ordered MgSe0.8Te0.2 [I-4m2, no. 119] was studied in PET-OMat-S+D3(BJ) (machine-learned potential) (remark: without LO-TO splitting), where its highest-frequency Γ mode without LO–TO splitting equals 326 cm⁻¹. PbZnSSe [P3m1, no. 156] was studied in PET-OMat-S (machine-learned potential) (remark: without LO-TO splitting), where its highest-frequency Γ mode without LO–TO splitting equals 277 cm⁻¹. ordered AlAs0.25Sb0.75 [P-43m, no. 215] was studied in DFT-PBEsol (remark: without LO-TO splitting), where its highest-frequency Γ mode without LO–TO splitting equals 348 cm⁻¹. Within PET-OMat-S (machine-learned potential), NbW3C2N2 [Pmm2, no. 25] (remark: without LO-TO splitting) is found to have a highest-frequency Γ mode without LO–TO splitting of 715 cm⁻¹. Within DFT-PBE, a two-dimensional structure of PtS2 (+1.2% equibiaxial in-plane strain) (remark: without LO-TO splitting) is found to have a highest-frequency Γ mode without LO–TO splitting of 319 cm⁻¹. NbV3C4 [Pm-3m, no. 221] was studied in DFT-PBE (remark: without LO-TO splitting), where its highest-frequency Γ mode without LO–TO splitting equals 708 cm⁻¹. Within SevenNet-0 (machine-learned potential), SnGeSi6 [P-42m] (at 1.5 GPa) (remark: without LO-TO splitting) is found to have a highest-frequency Γ mode without LO–TO splitting of 411 cm⁻¹. Within PET-OMat-S (machine-learned potential), Al2TaNbO8 [Imm2, no. 44] (remark: without LO-TO splitting) is found to have a highest-frequency Γ mode without LO–TO splitting of 841 cm⁻¹. Within DFT-PBE, Cd4SSeTe2 [Pm, no. 6] (remark: without LO-TO splitting) is found to have a highest-frequency Γ mode without LO–TO splitting of 243 cm⁻¹. Within DFT-PBE, ordered Sn0.25Si0.75C [P3m1, no. 156] (remark: without LO-TO splitting) is found to have a highest-frequency Γ mode without LO–TO splitting of 877 cm⁻¹. Within MACE-MPA-0+D3(BJ) (machine-learned potential), ordered Sn0.5Si0.5O2 [Imm2, no. 44] (remark: without LO-TO splitting) is found to have a highest-frequency Γ mode without LO–TO splitting of 1034 cm⁻¹. Sr2PdO3 [Immm, no. 71] (ε_biax = -1.5% in the (100) plane) was studied in MACE-MPA-0 (machine-learned potential) (remark: without LO-TO splitting), where its highest-frequency Γ mode without LO–TO splitting equals 579 cm⁻¹. Within PBE+D3(BJ), rock-salt AgCl (ε_biax = +2% in the (001) plane) (remark: without LO-TO splitting) is found to have a highest-frequency Γ mode without LO–TO splitting of 144 cm⁻¹. In experiments on unstrained AgCl (Fm-3m), the highest zone-centre phonon is 105 cm⁻¹ (290 K, far-infrared reflection). HfZr2TiO8 [C222, no. 21] (uniaxial strain ∥ [001]: -1.6%) was studied in PET-OMat-S (machine-learned potential) (remark: without LO-TO splitting), where its highest-frequency Γ mode without LO–TO splitting equals 797 cm⁻¹. Within DFT-PBEsol, AuGaSeTe [I212121, no. 24] (remark: without LO-TO splitting) is found to have a highest-frequency Γ mode without LO–TO splitting of 213 cm⁻¹. Within GFN1-xTB (tight binding), Ti2TaVC4 [C2/m, no. 12] (remark: without LO-TO splitting) is found to have a highest-frequency Γ mode without LO–TO splitting of 754 cm⁻¹.